{"compound": "Al3GaO12Sc4", "space_group": "P-1", "method": "MACE-MPA-0 (machine-learned potential)", "volume per atom [Å³/atom]": 9.8}
{"compound": "thallium phosphide", "space_group": "I4/m", "system": "under an applied pressure of 1 GPa", "method": "r²SCAN", "lowest q = 0 optical phonon frequency ν_opt (minus sign if imaginary) [cm⁻¹]": 26.90}
{"compound": "MoNb3Ru2", "space_group": "P4/mmm", "method": "TM", "formation energy per atom [eV atom⁻¹]": -0.23}
{"compound": "AsP5", "space_group": "Cm", "method": "r2SCAN+D3(BJ)", "mean separation ⟨d⟩ between phosphorus and its 3 closest neighbors [angstrom]": 2.261}
{"compound": "Zn8S6TeSe", "space_group": "Pm", "method": "r2SCAN+D3(BJ)-ATM", "harmonic mean of the directional hole effective masses [m_e]": 0.457}
{"compound": "GaZn2Zr", "space_group": "I4/mmm", "method": "PET-OMAD-S (machine-learned potential)", "formation energy per atom [eV atom⁻¹]": -0.25}
{"compound": "barium triselenide", "space_group": "P-42_1m", "system": "under an applied pressure of 0.5 GPa", "method": "PBEsol", "lowest q = 0 optical phonon frequency ν_opt (minus sign if imaginary) [cm⁻¹]": 60.35, "lattice thermal conductivity (κ_xx + κ_yy + κ_zz)/3 at 300 K [W m⁻¹ K⁻¹]": 1.278, "lattice thermal conductivity κ_⊥ (normal to c) at 300 K [W m⁻¹ K⁻¹]": 1.268, "c-axis lattice thermal conductivity at 300 K [W m⁻¹ K⁻¹]": 1.299, "isotropic average of the lattice thermal conductivity tensor at 300 K in the absence of isotopic disorder [W m⁻¹ K⁻¹]": 1.287, "experiment": "BaSe3 (P-421m) at ambient pressure: thermal conductivity = 1.07 W/(m K) (polycrystal, 295 K, total thermal conductivity of a semiconductor)"}
{"compound": "Pt2S3Te", "space_group": "P3m1", "system": "-1.5% (0001) biaxial strain", "method": "r2SCAN+D3(BJ)", "remark": "without LO-TO splitting", "top zone-centre optical mode [cm⁻¹]": 338}
{"compound": "Ag2Au", "space_group": "C2/m", "system": "under biaxial strain of -2.25% in the (001) plane, other dimensions fixed", "method": "r²SCAN", "mean nearest-neighbour (NN) spacing [angstrom]": 2.812, "shortest Ag–neighbor distance in the first coordination shell [angstrom]": 2.812, "maximum first-shell Ag–neighbour separation r_max [angstrom]": 2.900}
{"compound": "N3Nb2Ta", "space_group": "Imm2", "method": "PBEsol", "calculated minimum direct band gap [eV]": 0.674}
{"compound": "N2Na2Si", "space_group": "C2/m", "method": "r²SCAN", "lowest q = 0 optical phonon frequency ν_opt (minus sign if imaginary) [cm⁻¹]": 114.2}
{"compound": "As3Sc4Te", "space_group": "Cmmm", "method": "HISS+SOC", "calculated E_gap [eV]": 0.00}
{"compound": "Al3Cu3NbTa", "space_group": "P4mm", "method": "mBEEF", "density of states N(E) averaged over approximately E_F ± 0.2 eV [states/eV per atom]": 0.505}
{"compound": "Ag3BMg", "space_group": "P6_3/mmc", "system": "fixed MgRh3B cell", "method": "PBEsol", "calculated E_gap [eV]": 0.00}
{"compound": "AlGa2P3", "space_group": "P3m1", "system": "under biaxial strain of +2% in the (0001) plane, other dimensions fixed", "method": "GFN1-xTB (tight binding)", "E(ε) − E(0) [meV per atom]": 8.959, "mean in-plane normal stress in the tension-positive convention [GPa]": 3.091}
{"compound": "SrSiP", "space_group": "P4/nmm", "method": "r²SCAN", "remark": "without LO-TO splitting", "top zone-centre optical mode [cm⁻¹]": 538}
{"compound": "AgCaCdIn", "space_group": "F-43m", "method": "HSE06", "elastic stiffness c44 [GPa]": 31.41, "isotropic Poisson ratio (VRH)": 0.334}
{"compound": "AgCd2InS4", "space_group": "I-42m", "system": "under an applied pressure of 1.5 GPa", "method": "LDA", "remark": "without LO-TO splitting", "top zone-centre optical mode [cm⁻¹]": 327}
{"compound": "α-elemental nitrogen", "space_group": "Pa-3", "system": "under an applied pressure of 2 GPa", "method": "MACE-MPA-0+D3(BJ) (machine-learned potential)", "remark": "without LO-TO splitting", "top zone-centre optical mode [cm⁻¹]": 2427, "experiment": "N2 (Pa-3) at ambient pressure: highest zone-centre phonon = 2328 cm⁻¹ (Raman)"}
{"compound": "CsSrCO3F", "space_group": "P-6m2", "system": "+1.5% biaxial strain in the (11-20) plane, other dimensions held", "method": "SevenNet-0 (machine-learned potential)", "E(ε) − E(0) [meV per atom]": 2.420, "mean in-plane normal stress in the tension-positive convention [GPa]": 1.345}
{"compound": "Hf3InTi2", "space_group": "Cmmm", "method": "r²SCAN", "remark": "without LO-TO splitting", "top zone-centre optical mode [cm⁻¹]": 232}
{"compound": "CuZn6", "space_group": "Fm-3m", "method": "PET-MAD-S 1.6 (machine-learned potential)", "lowest q = 0 optical phonon frequency ν_opt (minus sign if imaginary) [cm⁻¹]": 58.62}
{"compound": "CdGaAlSSe3", "space_group": "P1", "system": "-2% biaxial strain in the (001) plane", "method": "HSE12", "calculated E_gap [eV]": 3.36}
{"compound": "MoNbTaW", "space_group": "I4/mmm", "system": "-1.5% (001) biaxial strain", "method": "PBEsol", "volume per atom [Å³/atom]": 16.1}
{"compound": "TiCu2Sn", "space_group": "P4/mmm", "system": "on the lattice of TiCu2Ge", "method": "HSEsol", "calculated E_gap [eV]": 0.00}
{"compound": "Cr2Ta2C3", "space_group": "C2/m", "method": "HISS", "lowest q = 0 optical phonon frequency ν_opt (minus sign if imaginary) [cm⁻¹]": 147.6}
{"compound": "AsInS4", "space_group": "I-4", "method": "TASK", "conduction-band effective mass [m_e]": 1.01}
{"compound": "CaSnP2O8", "space_group": "C2/m", "method": "r²SCAN", "calculated minimum direct band gap [eV]": 4.519}
{"compound": "ThCr2Si2-type Co2LaP2", "space_group": "I4/mmm", "system": "under an applied pressure of 6 GPa", "method": "MN15-L", "magnetization M [Bohr magnetons per atom]": 0.50, "experiment": "Co2LaP2 (tetragonal, I4/mmm) at ambient pressure: saturation moment per atom = 0.156 μB (magnetic measurement)"}
{"compound": "MgSSe2Zn2", "space_group": "Imm2", "method": "r²SCAN", "calculated E_gap [eV]": 2.36}
{"compound": "Pt2Se3Te", "space_group": "P3m1", "system": "under an applied pressure of 2 GPa", "method": "optPBE-vdW", "remark": "without LO-TO splitting", "top zone-centre optical mode [cm⁻¹]": 205}
{"compound": "FeGa2Rh3", "space_group": "P4/mmm", "method": "PBEsol+DMFT", "largest long-lived d-shell local moment in the paramagnetic state [μ_B]": 2.971, "maximum instantaneous local moment of a d shell [μ_B]": 3.097}